formula, symmetry, case, method, remark, result, observed
WAl5, R32, -, AM05, -, calculated band gap 0.00 eV, -
MgZnO2, P-6m2, at 1.5 GPa, HSE06@PBE, -, calculated smallest direct gap 3.889 eV, "MgZnO2 (alloy, P63mc): band gap = 4.5 eV (film)"
AgLaCdCa, "P4mm, #99", -, BEEF-vdW, -, formation energy -0.33 eV/atom, -
Mn9CoPt2, P-3m1, -, PBEsol+SOC, not the ground state, "density of states within about 0.4 eV of the Fermi level 1.247 states/eV per atom; largest spin moment on one atom 1.083 μB; largest orbital moment on one atom, in size 0.016 μB", -
NiAuYGe₂, "I4̄m2, #119", -, r2SCAN meta-GGA, -, phonon-limited resistivity at 300 K 22.5 μΩ cm, -
Al₂GaInN₄, "R3̄m, #166", -, r2SCAN meta-GGA, -, volume 9.6 Å³/atom, -
Al₂YB₂N₅, "Imm2, #44", -, DFT (PBEsol), without LO-TO splitting, highest zone-center phonon frequency 907 cm-1, -
Sn₂Ru, "I4/mcm, #140", -, BEEF-vdW, -, density of states within about 0.2 eV of the Fermi level 0.710 states/eV per atom, -
RhMnSrAs₂, "F222, #22", -, DFT (PBEsol), -, net magnetic moment 0.00 μB/atom, -
Sc₄ZnP₄S, "R3m, #160", -, GW (G₀W₀@r²SCAN), -, calculated band gap 2.30 eV, -
InSr₂CaO, "P4/mmm, #123", -, DFT (PBEsol), -, volume 25.7 Å³/atom, -
Li₄Pt₂Ba, "I4/mmm, #139", constrained to the BaPt₂Au₄ lattice, r2SCAN meta-GGA, -, calculated band gap 0.00 eV, -